Calculated properties

Calculations on the (11$\bar{2}$0) surface of Ti$_{2}$CSn MAX phase (4.8 Å film) with DFT-PBE yield a vacuum work function of 3.46 eV.
With DFT-PBE, we obtain for the (11-20) surface of Pb2SSe in R-3m (8.6 Å film) a surface formation energy of 0.24 J/m².
With DFT-PBE, we obtain for Pt$_{3}$ZnS$_{5}$O in Amm2 a formation enthalpy of -0.37 eV atom⁻¹.
Calculations on NaCl-type BaO with rigid-ion Morse (force field) yield a cell volume per atom of 20.8 Å³/atom.
With DFT-PBEsol, we obtain for the (100) surface of LaRhGe$_{3}$ in I4mm (6.6 Å film) a vacuum work function of 4.03 eV.
With DFT-PBE, we obtain for Au5Sb in R32 (remark: doubtful) a DOS within ~0.4 eV of E$_{F}$ of 0.313 states/eV per atom.
With DFT-PBE, we obtain for the (010) surface of ordered Hf$_{0.5}$Ti$_{0.5}$O$_{2}$ in P2$_{1}$/m (3.8 Å film) an EA of 3.42 eV.
With rSCAN, we obtain for MgLiBi in F$\bar{4}$3m (remark: doubtful: the cell's symmetry or starting geometry may have kept it from a lower structure) a computed electronic band gap of 0.00 eV. In the lab, it shows a band gap of 0.4 eV (antifluorite type).
Calculations on the (0001) surface of Y$_{2}$O$_{3}$ in R$\bar{3}$c (10.0 Å film) with DFT (LDA) yield an IP of 3.92 eV.
With DFT-PBEsol, we obtain for MoRu in P$\bar{6}$m2 (under +1.2% of biaxial strain in the (0001) plane) a cell length a of 2.772 Å and a unit cell dimension c of 4.367 Å.
With DFT-PBEsol, we obtain for the (001) surface of CaBi2 in Cmcm (11.3 Å film) a DOS within ~0.2 eV of E$_{F}$ of 0.610 states/eV per atom.
Calculations on beta-Sn3N4 in P63/m with SevenNet-0 (machine-learned potential) yield a VRH shear modulus G of 28.41 GPa, an E$_{Hill}$ of 78.04 GPa, a single-crystal elastic constant C11 of 142.6 GPa, a single-crystal elastic constant C12 of 91.24 GPa, a single-crystal elastic constant C13 of 63.33 GPa and a single-crystal elastic constant C33 of 206.2 GPa. Experiment gives Sn3N4 (γ, spinel, Fd-3m) a shear modulus of 64 GPa (nanoindentation).
Calculations on a sheet of 2H-PbI2 in P-3m1 (3 layers) with PBE0@PBE yield an IP of 7.10 eV.
Calculations on a nanosheet of GaS in P$\bar{6}$m2 (4 layers) with r2SCAN+D3(BJ) yield a mean distance to the closest neighbouring atom of 2.326 Å, a height difference Δz between the highest and lowest atoms of 27.84 Å and an average interlayer spacing of 7.754 Å.
With PBE+D3(BJ), we obtain for a sheet of ZrSnS2Se2 in Pm (3 layers) (remark: doubtful) a vacuum work function of 6.00 eV.
With MACE-MPA-0 (machine-learned potential), we obtain for NbMo2S6 in Cm (remark: doubtful: it includes the strain energy of another functional's geometry) a formation enthalpy of -0.89 eV atom⁻¹.
With DFT (LDA), we obtain for a nanosheet of InGaSSe in R3m (3 layers) (remark: doubtful) an IP of 6.17 eV.
With PET-OMat-S (machine-learned potential), we obtain for CuAg$_{2}$TaS$_{2}$Te$_{2}$ in Cmm2 a cell volume per atom of 28.2 Å³/atom.
Calculations on AlGaB$_{2}$As$_{4}$ in P$\bar{4}$2m with PET-MAD-S 1.6 (machine-learned potential) yield a bulk modulus of 91 GPa.
With PET-OMAD-S (machine-learned potential), we obtain for InGa$_{3}$PBi$_{3}$ in R3m a cell volume per atom of 29.8 Å³/atom.
Calculations on MgCdAl$_{2}$In$_{2}$S$_{8}$ in Imm2 with WC (remark: doubtful: it includes the strain energy of another functional's geometry) yield a mixing energy relative to MgCdIn$_{4}$S$_{8}$ and MgCdAl$_{4}$S$_{8}$ in the F$\bar{4}$3m structure of 13.17 meV/atom.
With DFT-HSE06, we obtain for Nb substituting for Mo in WMoSe4 in P-6m2 (1 in 4) a computed widest gap in the density of states around E$_{F}$ of 0.996 eV and a computed energy of the lowest unoccupied state relative to the highest occupied state of 0.000 eV. Experiment gives Mo0.5W0.5Se2 (monolayer, P63/mmc) an optical gap of 1.65 eV (monolayer, 12 K, photoluminescence).
Calculations on YNbSe$_{4}$ in P2/m with PBE+D3(BJ) yield a cell volume per atom of 24.1 Å³/atom.
Calculations on the (010) surface of ordered WGe$_{0.5}$Si$_{1.5}$ in Amm2 (9.1 Å film) with DFT (LDA) (remark: doubtful) yield a DOS within ~0.2 eV of E$_{F}$ of 0.495 states/eV per atom.